{"compound": "ordered InSe0.5S0.5", "space_group": "P-3m1", "system": "2D sheet, 3-layer", "method": "HSEsol", "remark": "doubtful", "E_vac − E_CBM [eV]": 4.65}
{"compound": "SnSi2Ge3", "space_group": "Imm2", "system": "(010) surface, 12.0 Å film, hydrogen-capped", "method": "SevenNet-0 (machine-learned potential)", "surface energy referenced to the bulk and molecular H2 [J m⁻²]": 0.063}
{"compound": "(001)-oriented B20 AuBe surface", "system": "9.3 Å thick layer", "method": "PBEsol", "E_surf [J m⁻²]": 1.33}
{"compound": "SnPt2S3Se3", "space_group": "Cm", "system": "sheet, 1 layer", "method": "LDA", "calculated E_g [eV]": 0.98}
{"compound": "CsCl-type TiFe", "method": "r2SCAN", "density of electronic states g(E) within roughly 0.4 eV on either side of the Fermi level [states/eV per atom]": 0.261}
{"compound": "GaAlO3", "space_group": "R3c", "system": "neutral Al vacancy, 40-atom cell", "lab value": "GaAlO3 (alloy, R-3c): band gap 6.45 eV (film, XPS energy-loss onset)", "method": "PBEsol", "calculated maximum bandgap in the neighbourhood of the Fermi energy [eV]": 3.612, "calculated highest occupied to lowest unoccupied eigenvalue gap [eV]": 0.000}
{"compound": "tantalum rhenium sulfide TaReS4", "space_group": "Pm", "system": "2D sheet, 1-layer-thick film", "method": "PBE+D3(BJ)", "ionisation energy [eV]": 5.70}
{"compound": "Ti2NBr", "space_group": "P-6m2", "system": "C_N defect, 1 in every 9, with -1% equibiaxial strain parallel to (0001) in the ordered crystal's frame", "method": "PBEsol", "density of electronic states g(E) within roughly 0.4 eV on either side of the Fermi level [states/eV per atom]": 0.584}
{"compound": "Hf-Zr-Mo-Pb compound Hf2ZrMoPb2", "space_group": "Immm", "method": "r2SCAN+SOC", "density of electronic states g(E) within roughly 0.2 eV on either side of the Fermi level [states/eV per atom]": 0.420}
{"compound": "Pb3S2Se", "space_group": "Imm2", "method": "WC", "hole conductivity effective mass (directional harmonic mean) [m₀]": 0.145}
{"compound": "Cu-Al compound CuAl3", "space_group": "R-3m", "method": "PBEsol", "remark": "doubtful", "density of electronic states g(E) within roughly 0.2 eV on either side of the Fermi level [states/eV per atom]": 0.422, "average Fermi velocity [10⁵ m/s]": 8.700}
{"compound": "Hf2Zr2Nb2C3N3", "space_group": "Pm", "method": "PBEsol", "mean Hf–neighbor distance (6 nearest neighbors) [Å]": 2.263, "mean Zr–neighbor distance (6 nearest neighbors) [Å]": 2.275}